DFT results

With DFT-PBE, we obtain for Mg₆SSe₅ in Cm, No. 8 a volume of 26 Å³ per atom.
Calculations on LuBiGa2O6 in P-3m1 with DFT-PBE yield a hole mass (harmonic mean over directions) of 1.323 m_e.
With PET-OMat-S (machine-learned potential), we obtain for cubic calcium titanium oxide in Pm3̄m, No. 221 (biaxially strained by +2% in the (001) plane) a volume of 12 Å³ per atom. Experiment gives unstrained CaTiO3 (Pnma) a volume of 11.18 Å³/atom (diffraction).
Calculations on Li₂PbNP in P4/mmm, No. 123 with RPBE yield a volume of 17 Å³ per atom.
With DFT-PBEsol, we obtain for C in Fd-3m a Poisson's ratio (Hill average) of 0.079, a Vickers hardness (empirical estimate) of 79.65 GPa, a longitudinal speed of sound in a polycrystal of 18.03 km/s, a transverse speed of sound in a polycrystal of 12.19 km/s and an elastic Debye temperature of 2227 K. Experiment gives it a Poisson's ratio of 0.07 (diamond, 298 K), a Vickers hardness of 100 GPa (diamond, nominal value), a longitudinal speed of sound of 17.5 km/s (diamond), a transverse speed of sound of 12.8 km/s (diamond) and a Debye temperature of 2200 K (diamond, approximate).
Calculations on tetragonal lanthanum oxychloride with DFT-PBE yield a calculated band gap of 4.1 eV.
With vdW-DF2, we obtain for gallium(III) nitride (biaxially strained by +0.75% in the (0001) plane) an energy relative to the unstrained cell of 1.433 meV/atom and a mean in-plane stress, positive in tension of 2.336 GPa.
Calculations on Mg₃GaAlO₆ in R3m, No. 160 with DFT-PBE yield a calculated smallest direct gap of 2.936 eV.
With DFT-PBE, we obtain for a two-dimensional (2D) nanosheet of niobium disulphide (isotropic in-plane strain of +1%) a lowest optical phonon at the zone centre (negative if imaginary) of 200.5 cm⁻¹.
With DFT (r2SCAN), we obtain for K₃NaTe₂O₆ in P3̄, No. 147 a volume of 18 Å³ per atom.
With PET-MAD-S 1.6 (machine-learned potential), we obtain for silicon carbide in P6̄m2, No. 187 (remark: doubtful: it includes the strain energy of another functional's geometry) a formation energy of 0.2 eV per atom. When SiC (phase not stated) is measured, the formation enthalpy is -65.3 kJ/mol, or -0.338 eV/atom (298 K).
With PBE+D3(BJ), we obtain for SnCdO₂ in P4mm, No. 99 an electron effective mass of 0.36 electron masses.